| Compound | Space group | System | Functional | Volume [Å³/atom] | experiment |
|---|---|---|---|---|---|
| Be$_3$As$_2$ | I4$_1$/acd | spin-unpolarized | r2SCAN+rVV10 | 14.8 | - |
| Y$_{10}$Pb$_4$C$_3$ | I4/mmm | - | r2SCAN | 24.9 | - |
| CsCu$_5$S$_3$ | Pmma | - | r2SCAN+rVV10 | 18.2 | volume 18.95 Å³/atom (300 K, diffraction) |
| YRe$_2$ | P6$_3$/mmc | - | r2SCAN+rVV10 | 18.4 | - |
| Hg$_7$In$_{32}$CrSe$_{24}$ | P1 | - | r2SCAN+rVV10 | 28.1 | - |
| KCu$_7$S$_4$ | P1 | - | r2SCAN | 16.3 | - |
| BaAl$_2$Te$_4$ | P4/nbm | - | r2SCAN+rVV10 | 35.2 | volume 34.77 Å³/atom (diffraction) |
| Sc$_3$Ni$_2$Ir | P4/mmm | - | r2SCAN+rVV10 | 15.8 | - |
| ZnSb$_2$F$_8$ | C2/m | - | r2SCAN | 14.6 | - |
| TiBr | Fm$\bar{3}$m | spin-unpolarized | r2SCAN | 18.8 | - |
| NiAs-type PtBi | - | - | r2SCAN | 23.0 | volume 22.13 Å³/atom (diffraction) |
| BaPd$_4$Bi$_{12}$ | Im$\bar{3}$ | - | r2SCAN+rVV10 | 28.7 | - |
| LiFeP | P4/nmm | - | PBEsol | 12.9 | - |
| CsSbO$_3$ | R$\bar{3}$ | - | r2SCAN+rVV10 | 18.5 | - |
| Cu3MgFe2O8 | C2/m | - | r2SCAN+U | 10.2 | - |
| Sc$_2$Nb$_3$Si$_3$ | P6$_3$/mcm | - | r2SCAN | 17.0 | - |
| NiRh$_{18}$Zn$_{10}$B$_8$ | P4/mbm | - | r2SCAN | 12.1 | volume 12.07 Å³/atom (diffraction) |
| stannite Cu$_2$MnGeTe$_4$ | - | - | r2SCAN | 27.9 | - |
| Co$_{32}$B$_{31}$Cl | Pm | spin-unpolarized | r2SCAN | 7.7 | - |
| Sc5Sb3 | P63/mcm | - | r2SCAN+rVV10 | 22.6 | - |
| L10 MgIn | - | - | r2SCAN | 22.7 | volume 23.03 Å³/atom (diffraction) |
| Mg6SnO8 | Fm-3m | - | r2SCAN | 10.4 | - |
| Dy$_4$Cd | I4/mmm | - | PBEsol | 27.7 | - |
| Au$_2$GeSe$_2$S | Cmc2$_1$ | - | r2SCAN+rVV10 | 23.5 | - |
| green phase BaGd$_2$CuO$_5$ | - | - | r2SCAN | 14.1 | volume 14.16 Å³/atom (diffraction) |
| Ti(NO$_3$)$_4$ | P2$_1$/c | - | r2SCAN+rVV10 | 12.2 | volume 13.18 Å³/atom (diffraction) |
| Nb$_2$MoB$_2$ | P4/mbm | - | r2SCAN | 12.2 | - |
| ScNi | Pm$\bar{3}$m | spin-unpolarized | r2SCAN | 15.6 | ScNi (Pm-3m): volume 15.94 Å³/atom (diffraction) |
| PbSi$_7$N$_{10}$ | Pc | - | r2SCAN | 11.9 | - |
| ScGaO$_3$ | C2/m | - | HSEsol | 11.5 | - |
| In$_2$V$_2$O$_7$ | C2/m | - | r2SCAN+U+rVV10 | 13.2 | - |
| CaMgZnP2 | P3m1 | - | r2SCAN | 20.2 | - |